Computed values

We ran PET-MAD-S 1.6+D3(BJ) (machine-learned potential) on C<sub>3</sub>BrN [No. 11] (at 3 GPa) and found that its cell volume per atom is 15.6 Å³ per atom.
We ran GGA-PBEsol on TaVCu<sub>6</sub>Zn<sub>4</sub> [No. 139] (remark: without LO-TO splitting) and found that its top zone-centre optical mode is 283 cm^-1.
We ran MS-PBEl on Pb2SiC3 [P3m1] and found that its E<sub>form</sub> is 1.22 eV per atom.
We ran BEEF-vdW on Pb<sub>3</sub>SnS<sub>4</sub> [No. 166] (+2.4% biaxial strain in the (0001) plane) and found that its E<sub>strain</sub> is 7.243 meV/atom and its mean biaxial stress (tension positive) is 1.772 GPa.
We ran HSE on Mn<sub>4</sub>Ru<sub>2</sub>Al<sub>3</sub>Ga<sub>3</sub> [No. 139] (remark: doubtful: it relaxed to a cell whose proportions differ from the given one's by over 8%) and found that its E<sub>form</sub> is -0.32 eV per atom.
When NbS<sub>2</sub> [No. 12] is calculated with r2SCAN+D3(BJ), the ρ<sub>calc</sub> is 4.506 g/cm³, the mean nearest-neighbour (NN) spacing is 2.472 Å and the average distance between Nb and its 2 nearest neighbours is 2.472 Å. Experimentally, NbS2 (phase not stated) has a density of 4.4 g/cm³.
We ran r2SCAN+D3(BJ) on 2H-WSe<sub>2</sub> [No. 194] (-1% uniaxial strain along [0001]) and found that its average lateral strain is 0.048 %.
When Ti<sub>2</sub>InZn [No. 123] is calculated with LAK, the cell volume per atom is 18.0 Å³ per atom.
When ZnSc<sub>2</sub>InN [No. 123] (on the lattice of MgSc2InN) is calculated with GGA-PBEsol, the electrical resistivity at 300 K is 45.8 μΩ cm.
We ran GGA-PBEsol on La<sub>2</sub>B<sub>2</sub>O<sub>4</sub>SeS [No. 8] (remark: without LO-TO splitting) and found that its top zone-centre optical mode is 1456 cm^-1.
We ran GGA-PBEsol on Mg3Ir2RhIn3 [P-62m] and found that its E<sub>form</sub> is -0.26 eV per atom.
We ran GGA-PBEsol on Rb<sub>2</sub>PdCl<sub>3</sub>Br [No. 38] and found that its bulk modulus K is 12 GPa.
When Cu<sub>2</sub>SiS<sub>3</sub> [No. 36] is calculated with B1WC, the calculated electronic band gap is 2.40 eV. Experiment gives Cu2SiS3 (phase not stated) a band gap of 2.56 eV.
When delafossite PdCoO2 [R-3m] (+2.4% biaxial strain in the (0001) plane) is calculated with vdW-DF2 (remark: without LO-TO splitting), the top zone-centre optical mode is 613 cm^-1. As measured, unstrained PdCoO2 (delafossite, R-3m) has a highest zone-centre phonon of 730 cm⁻¹ (single crystal).
When Sn<sub>3</sub>S<sub>4</sub>Se<sub>2</sub> [No. 12] is calculated with HSE06+D3(BJ), the calculated electronic band gap is 1.62 eV.
We ran GGA-PBEsol on Ga<sub>5</sub>PAs<sub>2</sub>Sb<sub>2</sub> [No. 44] and found that its cell volume per atom is 24.3 Å³ per atom.
We ran r²SCAN on Hf<sub>2</sub>WGa<sub>3</sub> [No. 166] and found that its density of states N(E) averaged over approximately E<sub>F</sub> ± 0.2 eV is 0.460 states/eV per atom.
When Gd<sub>2</sub>Si<sub>2</sub>O<sub>7</sub> [No. 12] (-0.75% biaxial strain in the (100) plane) is calculated with r2SCAN+SOC, the largest local magnetic moment (spin contribution) is 6.731 μ_B and the maximum absolute m<sub>orb</sub> over all atomic sites is 0.005 μ_B.
When Rh3P3I5Cl [P31m] is calculated with HISS, the calculated electronic band gap is 0.84 eV.
When Au3In [Pm-3m] (on the lattice of Pd3In) is calculated with HSE, the density of states N(E) averaged over approximately E<sub>F</sub> ± 0.2 eV is 0.233 states/eV per atom and the average v<sub>F</sub> is 15.51 10⁵ m/s.
When CaRuO<sub>4</sub> [No. 88] (+1% biaxial strain in the (001) plane, other dimensions held) is calculated with HSE, the calculated electronic band gap is 2.06 eV.
We ran r²SCAN on Al<sub>2</sub>B<sub>6</sub>N<sub>5</sub>P<sub>3</sub> [No. 156] (-4.5% biaxial strain in the (0001) plane) and found that its minimum optical phonon frequency ω<sub>min</sub> at the Γ point (imaginary modes negative) is 77.46 cm^-1.
We ran r²SCAN on ordered PbSi<sub>0.25</sub>Ge<sub>0.75</sub> [No. 156] and found that its density of states N(E) averaged over approximately E<sub>F</sub> ± 0.2 eV is 0.138 states/eV per atom.
When AgAlSe2 [P-4m2] is calculated with WC, the calculated electronic band gap is 0.67 eV. When AgAlSe2 (I-42d) is measured, the band gap is 2.55 eV.